{"formula": "Zn6Cd2SeSTe6", "sg": "Cm", "xc": "Stillinger-Weber (force field)", "volume [Å³/atom]": 27.8}
{"formula": "SrSbS4", "sg": "P-1", "case": "+3% biaxial strain parallel to (001)", "xc": "PBEsol", "volume [Å³/atom]": 25.7}
{"formula": "In5P2As2Sb", "sg": "R3m", "xc": "LDA", "volume [Å³/atom]": 27.9}
{"formula": "SnRb2Sb2", "sg": "Ibam", "xc": "HSE06", "volume [Å³/atom]": 44.0}
{"formula": "Cu2As2O7", "sg": "C2/m", "case": "-0.8% uniaxial strain along [001]", "xc": "PBEsol", "volume [Å³/atom]": 12.4, "observed": "unstrained Cu2As2O7 (C2/c): volume 12.40 Å³/atom (293 K, diffraction)"}
{"formula": "Ca2BaNP", "sg": "P4/mmm", "case": "under an applied pressure of 4.5 GPa", "xc": "HSE06", "volume [Å³/atom]": 22.9}
{"formula": "Ti4C2AsSe", "sg": "P-6m2", "xc": "PET-MAD-S 1.6 (machine-learned potential)", "volume [Å³/atom]": 13.4}
{"formula": "Lu5Se4O", "sg": "I4/mmm", "xc": "SevenNet-l3i5 (machine-learned potential)", "volume [Å³/atom]": 20.9}
{"formula": "La8Bi2Te4SeS", "sg": "C2/m", "xc": "BEEF-vdW", "volume [Å³/atom]": 33.6}
{"formula": "ordered BaSn0.75Ge2.25", "sg": "Cm", "case": "-1.6% strain applied along the [001] axis", "xc": "PBEsol", "volume [Å³/atom]": 25.0}
{"formula": "Na2SeO4 (sodium selenate)", "sg": "Cmcm", "case": "-0.75% strain applied along the [010] axis", "xc": "PET-OMat-S (machine-learned potential)", "volume [Å³/atom]": 14.5, "observed": "unstrained Na2SeO4 (Fddd): volume 13.94 Å³/atom (diffraction)"}
{"formula": "L12 Pd3Ti", "case": "-1.2% biaxial strain parallel to (111)", "xc": "optB88-vdW", "volume [Å³/atom]": 14.9, "observed": "unstrained Pd3Ti (Pm-3m): volume 13.94 Å³/atom (diffraction)"}
{"formula": "C18H8N4O2", "sg": "C2/m", "case": "under an applied pressure of 2 GPa", "xc": "HSE06+D3", "volume [Å³/atom]": 9.0, "observed": "C18H8N4O2 (C2/m) at ambient pressure: volume 10.04 Å³/atom (296 K, diffraction)"}
{"formula": "XeF2", "sg": "I4/mmm", "xc": "rVV10", "volume [Å³/atom]": 20.6}
{"formula": "NbTaSr2N2O4", "sg": "P4bm", "xc": "r2SCAN", "volume [Å³/atom]": 13.3}
{"formula": "MnGe4Te5", "sg": "I4", "xc": "r2SCAN", "remark": "not the ground state", "volume [Å³/atom]": 26.7}
{"formula": "PtP", "sg": "R-3m", "case": "-1.5% biaxial strain parallel to (0001)", "xc": "r2SCAN", "volume [Å³/atom]": 16.3}
{"formula": "ZnCaSiGeN4", "sg": "I-4", "case": "+2% biaxial strain parallel to (001)", "xc": "PET-OMAD-S+D3(BJ) (machine-learned potential)", "volume [Å³/atom]": 11.5}
{"formula": "Cr6WSi", "sg": "Pm-3", "xc": "HSE06", "volume [Å³/atom]": 11.9}
{"formula": "Zr3S4Te2", "sg": "P3m1", "case": "under an applied pressure of 1.5 GPa", "xc": "r2SCAN+D3(BJ)", "volume [Å³/atom]": 24.3}
{"formula": "WNb2ReSe8", "sg": "P-6m2", "xc": "rev-vdW-DF2", "volume [Å³/atom]": 21.1}
{"formula": "Sc2Bi2BaO7", "sg": "R32", "xc": "HSE06", "volume [Å³/atom]": 20.5}
{"formula": "Mo2Re2TaTi", "sg": "Imm2", "xc": "r2SCAN", "volume [Å³/atom]": 16.5}
{"formula": "MnNi3Fe4", "sg": "Pmmm", "xc": "PBEsol", "remark": "doubtful", "volume [Å³/atom]": 10.7}
{"formula": "Zr3Se2", "sg": "I4/mmm", "case": "under an applied pressure of 1.5 GPa", "xc": "rVV10", "volume [Å³/atom]": 21.9}
{"formula": "Mn3CdSe2Te2", "sg": "R3m", "xc": "MACE-MPA-0 (machine-learned potential)", "remark": "not the ground state", "volume [Å³/atom]": 30.5}
{"formula": "AlCu2Pt2Ti3", "sg": "Pmm2", "xc": "EAM (force field)", "volume [Å³/atom]": 15.4}
{"formula": "CdO", "sg": "Fm-3m", "case": "+1.6% biaxial strain in the (001) plane", "xc": "SevenNet-l3i5 (machine-learned potential)", "volume [Å³/atom]": 13.9, "observed": "unstrained CdO (Fm-3m): volume 12.94 Å³/atom (diffraction)"}
{"formula": "Al3In4NAs6", "sg": "R3m", "case": "+3% biaxial strain parallel to (0001)", "xc": "PET-OMAD-S+D3(BJ) (machine-learned potential)", "volume [Å³/atom]": 24.2}
{"formula": "MgZrIrIn", "sg": "F-43m", "xc": "r2SCAN+rVV10", "volume [Å³/atom]": 17.8}
{"formula": "KYbBr3", "sg": "Pm-3m", "xc": "HSE06", "volume [Å³/atom]": 35.9}
{"formula": "Cd4RbP2Sb", "sg": "R-3m", "xc": "mBEEF", "volume [Å³/atom]": 27.7}